When BiSbS₃ in C2/m, no. 12 is calculated with evGW@r2SCAN, the calculated smallest direct gap is 1.776 eV.
We ran PBEsol on TlCrF6 in R-3 (+0.75% biaxial strain in the (0001) plane) and found that its strain normal to the (0001) plane is -0.605 %.
When W₃MoGe₂Si₆ in Pm, no. 6 (+3% [010] uniaxial strain) is calculated with PBEsol, the density of states within about 0.4 eV of the Fermi level is 0.161 states/eV per atom, the energy relative to the unstrained cell is 15.77 meV/atom and the uniaxial stress, positive in tension is 12.06 GPa.
When Ni₅CuSb₂ in R3̄m, no. 166 (R3̄m site ordering, fraction of unlike pairs = 50%) is calculated with optPBE-vdW (remark: doubtful: it includes the strain energy of another functional's geometry), the formation energy is 0.04 eV per atom.
When AgInTeS in I2₁2₁2₁, no. 24 (-1% [100] uniaxial strain) is calculated with PBEsol, the energy relative to the unstrained cell is 0.201 meV/atom and the uniaxial stress, positive in tension is -0.220 GPa.
When Li₃AgCl₄ in R3m, no. 160 is calculated with WC, the volume is 21.7 Å³ per atom.
When Mg₂MnWO₆ in P2₁/c, no. 14 (nonmagnetic calculation) is calculated with PBEsol+U, the calculated band gap is 0.00 eV.
We ran LDA on Mg₂YBiO₆ in R3, no. 146 and found that its volume is 11.8 Å³ per atom.
We ran HSE06 on Ru₂RhNiAl₄ in P4mm, no. 99 and found that its volume is 12.8 Å³ per atom.
We ran r2SCAN on MoPO₅ in C2/c, no. 15 (pressure: 8 GPa) and found that its lattice constant a is 7.399 Å, its lattice constant b is 6.718 Å, its lattice constant c is 7.237 Å, its density is 4.439 g/cm³, its mean distance to the nearest neighbour is 1.619 Å and its longest distance from P to its first shell of neighbours is 1.529 Å. Experimentally, MoPO5 (P4/n) at ambient pressure has a density of 4.06 g/cm³ (single crystal, directly measured density).
When CsRb₂Au₃Sb₂ in R3̄m, no. 166 (with the lattice vectors of CsK₂Au₃Sb₂) is calculated with r2SCAN, the calculated band gap is 1.23 eV.
We ran HSE06 on BaSrSbBr in R3m, no. 160 and found that its bulk modulus is 22 GPa.
We ran HSE06 on DyAgCu₄ in F4̄3m, no. 216 (+2% biaxial strain parallel to (111)) and found that its calculated band gap is 0.00 eV.
When Mg₆GeO₈ in Fm3̄m, no. 225 is calculated with HSE06, the calculated band gap is 6.24 eV.
When Hf₂FeSi in Amm2, no. 38 is calculated with PBEsol, the density of states within about 0.2 eV of the Fermi level is 0.618 states/eV per atom, the mean Fermi velocity is 2.742 10⁵ m/s and the energy relative to the Cmcm structure is 17.10 meV/atom.
When AsSb2Te4 in R-3m is calculated with LDA (remark: doubtful: it includes the strain energy of another functional's geometry), the formation energy is -0.03 eV per atom.
We ran EAM (force field) on L12 Pt₃Ag in Pm3̄m, no. 221 (-1% [110] uniaxial strain) and found that its volume is 15.0 Å³ per atom. In experiments on unstrained Pt3Ag (Pm-3m), the volume is 14.83 Å³/atom (diffraction).
We ran r2SCAN on NiPt in Pmma (at 6 GPa) and found that its density of states within about 0.2 eV of the Fermi level is 0.912 states/eV per atom, its mean Fermi velocity is 3.573 10⁵ m/s, its spin polarisation near the Fermi level is -62.24 % and its largest spin moment on one atom is 0.923 μB. Experiment gives Ni0.5Pt0.5 (alloy, Fm-3m) at ambient pressure an ordered moment of 0.28 μB (for Ni, magnetic diffuse neutron scattering).
We ran MACE-MPA-0 (machine-learned potential) on CrWPt₆ in P6̄m2, no. 187 and found that its shear modulus (Hill average) is 91.20 GPa, its Young's modulus (Hill average) is 244.5 GPa, its elastic constant C11 is 419.1 GPa, its elastic constant C12 is 202.1 GPa, its elastic constant C13 is 169.4 GPa and its elastic constant C33 is 385.6 GPa.
We ran r2SCAN on SrCo2Ga5 in Immm and found that its lowest optical phonon at the zone centre (negative if imaginary) is 22.72 cm⁻¹.
When gray As (+2% [11̄00] uniaxial strain) is calculated with PET-OMAD-S+D3(BJ) (machine-learned potential) (remark: doubtful: it relaxed to a cell whose proportions differ from the given one's by over 8%), the volume is 19.8 Å³ per atom. In the lab, unstrained As (R-3m) shows a volume of 21.30 Å³/atom (4 K, diffraction).
We ran PBEsol on In₂C₃P₆ in Cmmm, no. 65 (remark: doubtful: it relaxed to a cell whose proportions differ from the given one's by over 8%) and found that its volume is 19.5 Å³ per atom.
We ran PBEsol on double perovskite Cs₂AgAuCl₆ in I4/mmm, no. 139 (remark: without LO-TO splitting) and found that its highest zone-center phonon is 323 cm⁻¹.
We ran PBEsol on Pb₂GeO₄ in I4/mmm, no. 139 (pressure: 16 GPa) and found that its electron effective mass is 0.25 electron masses.
When Hg₃S₂Te in Cc, no. 9 (ordered variant in P1) is calculated with PET-OMat-S (machine-learned potential), the shear modulus (Hill average) is 14.16 GPa, the Young's modulus (Hill average) is 38.21 GPa, the highest zone-centre vibration of the computed cell is 242.8 cm⁻¹, the energy relative to the Imm2 order is -2.181 meV/atom, the Poisson's ratio (Hill average) is 0.350 and the longitudinal speed of sound in a polycrystal is 2.894 km/s.
We ran r2SCAN on MnTiSb₂ in P3̄m1, no. 164 and found that its density of states within about 0.2 eV of the Fermi level is 0.434 states/eV per atom, its mean Fermi velocity is 4.572 10⁵ m/s, its spin polarisation near the Fermi level is 2.55 %, its shear modulus (Hill average) is 43.48 GPa, its Young's modulus (Hill average) is 108.6 GPa and its elastic constant C11 is 114.2 GPa.
We ran r2SCAN on PbZn₄Te₅ in R3̄m, no. 166 (pressure: 3 GPa) (remark: doubtful) and found that its density of states within about 0.2 eV of the Fermi level is 0.223 states/eV per atom.
When ScGeIO₆ in P312, no. 149 is calculated with r2SCAN (remark: doubtful: the cell's symmetry or starting geometry may have kept it from a lower structure), the volume is 13.0 Å³ per atom.
When CoRhAl₄ in Cmmm, no. 65 is calculated with r2SCAN, the volume is 13.3 Å³ per atom.
We ran r2SCAN on RbInAsH in P6₃mc, no. 186 and found that its elastic Debye temperature is 234.3 K.
When GaAlPAs in Pmm2 (+1.5% biaxial strain in the (100) plane) is calculated with HSE06, the calculated smallest direct gap is 2.118 eV.
When CaMnAsH in P4/nmm, no. 129 is calculated with HSE06, the density of states within about 0.2 eV of the Fermi level is 0.232 states/eV per atom, the spin polarisation near the Fermi level is -11.45 % and the largest spin moment on one atom is 2.804 μB.